Task: estimate the rVV10 result for trigonal NaSnGaF6 (P3).
Answer: volume 13.5 Å³/atom

Q: What does r²SCAN give for rhombohedral ZnCd4S2Te3 (R3m)?
A: The volume is 29.8 Å³/atom.

Q: What does r2SCAN+D3(BJ)-ATM give for orthorhombic cadmium metaborate (CdB2O4) (Cccm) (-1.6% uniaxial strain along [100])?
A: The volume is 9.2 Å³/atom.

Q: What does HSE give for WV2C2 (R-3m)?
A: The volume is 10.5 Å³/atom.

Q: What does AM05 give for η-AuSn4 (Ccce)?
A: The volume is 24.8 Å³/atom.
In the lab, AuSn4 (Aea2) shows a volume of 24.84 Å³/atom (diffraction).

Q: What does HSE give for Sc2AgGa3 (Pmm2)?
A: The volume is 18.2 Å³/atom.

Q: What does GGA-PBEsol give for orthorhombic Au2ZnSiS4 (Pmn21)?
A: The volume is 20.1 Å³/atom.

Task: estimate the r²SCAN result for trigonal CdHg5Te6 (P31m).
Answer: volume 35.5 Å³/atom

Q: What does optB88-vdW give for tetragonal TiNbMoAl (P4mm)?
A: The volume is 16.6 Å³/atom.

Q: What does r2SCANh+SOC give for rhombohedral Mg2Zn5S5Te2 (R3m)?
A: The volume is 22.9 Å³/atom.

Q: What does HSE give for cubic MnRh2Ga (Fm-3m) (+0.75% uniaxial strain along [001])?
A: The volume is 13.9 Å³/atom.

Task: estimate the r²SCAN result for tetragonal Ba2YO3F (P4/nmm).
Answer: volume 18.6 Å³/atom

Q: What does r²SCAN give for Be4CdSSe4 (Imm2)?
A: The volume is 18.6 Å³/atom.

Task: estimate the PET-MAD-S 1.6 (machine-learned potential) result for trigonal KInO2 (P-3m1).
Answer: volume 14.6 Å³/atom

Task: estimate the r²SCAN result for rhombohedral GdYIr3Ga (R3m) (at 8 GPa).
Answer: volume 17.2 Å³/atom

Task: estimate the HSE result for BAlAs2 (Pmm2) (-3% biaxial strain in the (001) plane).
Answer: volume 17.2 Å³/atom

Q: What does vdW-DF3-opt2 give for cubic Hf2LiGa (Fm-3m)?
A: The volume is 17.4 Å³/atom.

Q: What does PET-MAD-S 1.6 (machine-learned potential) give for rhombohedral In5N2P2As (R3m) (+0.8% biaxial strain in the (0001) plane)?
A: The volume is 22.0 Å³/atom.

Task: estimate the r2SCAN+D3(BJ) result for monoclinic Sr3Ca3GeO8 (C2/m) (+3% biaxial strain in the (001) plane).
Answer: volume 15.9 Å³/atom

Q: What does HSE give for tetragonal Rb2TiCl4Br2 (I4/mmm)?
A: The volume is 31.0 Å³/atom.

Task: estimate the HSE result for tetragonal In2Al3As5 (I-4m2) (at 3 GPa).
Answer: volume 24.0 Å³/atom

Task: estimate the AM05 result for tetragonal BaZnGa3 (I-4m2).
Answer: volume 21.4 Å³/atom

Q: What does r²SCAN give for tetragonal MgSc2InN (P4/mmm)?
A: The volume is 17.2 Å³/atom.

Task: estimate the PET-OMat-S (machine-learned potential) result for Mg2Cd2SSe2Te (Amm2).
Answer: volume 29.0 Å³/atom